{"formula": "Ga2AlF6", "sg": "C2/m, no. 12", "xc": "DFT-PBEsol", "density of states within about 0.2 eV of the Fermi energy [states/eV per atom]": 0.092}
{"formula": "CrO", "sg": "P42/mmc, no. 131", "case": "-1.6% (001) biaxial strain", "xc": "PBEsol+DMFT", "largest long-lived d-shell local moment in the paramagnetic state [μB]": 3.714, "largest instantaneous d-shell moment m_inst [μB]": 3.805}
{"formula": "Mn2NbS4", "sg": "C2/m", "xc": "SevenNet-0 (machine-learned potential)", "remark": "without LO-TO splitting", "highest-frequency Γ mode without LO–TO splitting [cm^-1]": 355}
{"formula": "SrV2O6", "sg": "P-31m, no. 162", "xc": "DFT-PBEsol", "remark": "doubtful", "harmonic average of the effective mass of holes over crystal directions [m_0]": 1.105}
{"formula": "Co2NiPd3", "sg": "P3m1", "xc": "TPSS", "density of states within about 0.2 eV of the Fermi energy [states/eV per atom]": 1.139, "spin polarization near EF [%]": -71.76, "largest atomic spin magnetic moment [μB]": 2.053}
{"formula": "cubic Mn3Ga", "sg": "Fm-3m, no. 225", "case": "+3% biaxial (111) strain at constant perpendicular cell length", "xc": "DFT-PBEsol", "density of states within about 0.2 eV of the Fermi energy [states/eV per atom]": 1.025, "mean magnitude of the group velocity on the Fermi surface [10⁵ m/s]": 1.552, "largest atomic spin magnetic moment [μB]": 2.923, "magnetocrystalline anisotropy energy (positive for an easy axis) [meV per atom]": -0.009, "MAE per unit volume (positive for easy-axis anisotropy) [MJ/m³]": -0.113, "local orbital moment on the most magnetic species [μB]": 0.024, "experiment": "unstrained Mn3Ga (D0_22, I4/mmm): magnetic anisotropy constant 1 MJ/m³ (298 K); unstrained Mn3Ga (I4/mmm): ordered moment 2 μB (powder, for Mn, neutron diffraction)"}
{"formula": "NbB4", "sg": "Immm", "xc": "HISS", "incompressibility [GPa]": 268}
{"formula": "MnTeS2", "sg": "R-3m, no. 166", "case": "-2% (0001) biaxial strain", "xc": "DFT-r2SCAN", "density of states within about 0.2 eV of the Fermi energy [states/eV per atom]": 0.522, "mean magnitude of the group velocity on the Fermi surface [10⁵ m/s]": 5.199, "spin polarization near EF [%]": 52.40, "largest atomic spin magnetic moment [μB]": 3.967}
{"formula": "Ru2NiCu5", "sg": "P3m1, no. 156", "xc": "DFT (LDA)", "calculated VBM–CBM gap [eV]": 0.00}
{"formula": "W7Ge", "sg": "I4/mmm, no. 139", "xc": "PET-OMat-S (machine-learned potential)", "C44 [GPa]": 112.5, "νH": 0.342, "polycrystalline longitudinal elastic wave velocity vl [km s⁻¹]": 4.739, "isotropic aggregate VS [km s⁻¹]": 2.324, "Debye temperature from elastic constants [K]": 308.5}
{"formula": "Pt2Al3", "sg": "P-3m1", "case": "+0.75% shear strain between [0001] and [1-100]", "xc": "HSE03", "density of states within about 0.2 eV of the Fermi energy [states/eV per atom]": 0.157}
{"formula": "Rb2Cu2STe", "sg": "Amm2, no. 38", "xc": "MGGAC", "remark": "doubtful", "harmonic average of the effective mass of holes over crystal directions [m_0]": 0.725}
{"formula": "La3Cu4In4", "sg": "I-43m", "xc": "PET-OMat-S (machine-learned potential)", "mean atomic volume [Å3/atom]": 23.4}
{"formula": "Sr2CoZnO2S2", "sg": "P3m1, no. 156", "xc": "DFT (LDA)", "remark": "doubtful: it includes the strain energy of another functional's geometry", "formation enthalpy [eV atom⁻¹]": -1.82}
{"formula": "B-Ta2O5", "sg": "C2/c", "case": "+1.5% uniaxial strain along [100]", "xc": "DFT (LDA)", "calculated VBM–CBM gap [eV]": 2.96, "experiment": "unstrained Ta2O5 (phase not stated): band gap 3.9 eV"}
{"formula": "Ca3Ga3Si2TaO14", "sg": "P321", "xc": "DFT-PBEsol", "me* [m_0]": 0.63}
{"formula": "MgBeCd2Te4", "sg": "P3m1", "case": "on the lattice of MgBeZn2Te4", "xc": "DFT-r2SCAN", "harmonic average of the effective mass of holes over crystal directions [m_0]": 0.391}
{"formula": "SrAg2SiTe4", "sg": "I222, no. 23", "xc": "PET-MAD-S 1.6 (machine-learned potential)", "formation enthalpy [eV atom⁻¹]": -0.60}
{"formula": "TiPd3", "sg": "Pmmn, no. 59", "case": "+1.5% (001) biaxial strain", "xc": "DFT-PBEsol", "calculated VBM–CBM gap [eV]": 0.00}
{"formula": "HfMo2", "sg": "Fd-3m, no. 227", "xc": "DFT-PBEsol", "remark": "without LO-TO splitting", "highest-frequency Γ mode without LO–TO splitting [cm^-1]": 348}
{"formula": "Ca2NbO4", "sg": "I4/mmm, no. 139", "xc": "DFT (LDA)", "density of states within about 0.2 eV of the Fermi energy [states/eV per atom]": 0.380}
{"formula": "BiBr3", "sg": "P21/c, no. 14", "xc": "PBE0@PBE", "calculated smallest valence-to-conduction band gap at the same k-point [eV]": 4.124}
{"formula": "Lu2ScInN", "sg": "P4/mmm, no. 123", "case": "at the lattice parameters of Y2ScInN", "xc": "DFT-r2SCAN", "⟨dNN⟩ [Å]": 2.522, "average distance from the Lu site to its 2 nearest neighbors [Å]": 2.399}
{"formula": "Sr3Ga", "sg": "P4/mmm, no. 123", "xc": "DFT-HSE06", "calculated VBM–CBM gap [eV]": 0.00}
{"formula": "K2SrZn2Se3S", "sg": "P1", "case": "P1 order with 44% unlike pairs", "xc": "r2SCANh", "remark": "doubtful: it includes the strain energy of another functional's geometry", "energy relative to the Cm ordering [meV per atom]": -5.648}
{"formula": "ordered Bi2Te1.5S1.5", "sg": "Cm, no. 8", "xc": "r2SCAN-L", "calculated smallest valence-to-conduction band gap at the same k-point [eV]": 1.067, "experiment": "Bi2Te1.5S1.5 (alloy, R-3m): band gap 0.2 eV (ARPES at 10-80 K)"}
{"formula": "ordered Si0.5Sn0.5", "sg": "P63mc, no. 186", "xc": "DFT-HSE06", "Debye temperature from elastic constants [K]": 339.5}
{"formula": "BeAg2SnTe4", "sg": "Ama2", "xc": "DFT-r2SCAN", "crystallographic density Dx [g/cm^3]": 5.784, "⟨dNN⟩ [Å]": 2.612, "lattice parameter a [Å]": 8.893, "lattice constant b [Å]": 8.960, "lattice constant c [Å]": 12.31}
{"formula": "BSe", "sg": "R-3m, no. 166", "case": "external pressure of 1 GPa", "xc": "TASK", "me* [m_0]": 0.35}
{"formula": "Pt6Ag2Zn", "sg": "Fmmm, no. 69", "case": "+2.4% (001) biaxial strain", "xc": "HISS", "mean atomic volume [Å3/atom]": 15.6}
{"formula": "TiNb6", "sg": "I4/mmm, no. 139", "xc": "SevenNet-l3i5 (machine-learned potential)", "C11 [GPa]": 211.0, "C12 [GPa]": 144.5, "C13 [GPa]": 141.2, "C33 [GPa]": 212.5, "C44 [GPa]": -2.41}
{"formula": "C13H10N4O5", "sg": "C2, no. 5", "case": "external pressure of 1 GPa", "xc": "HSE06+D3(BJ)", "remark": "doubtful", "me* [m_0]": 2.93}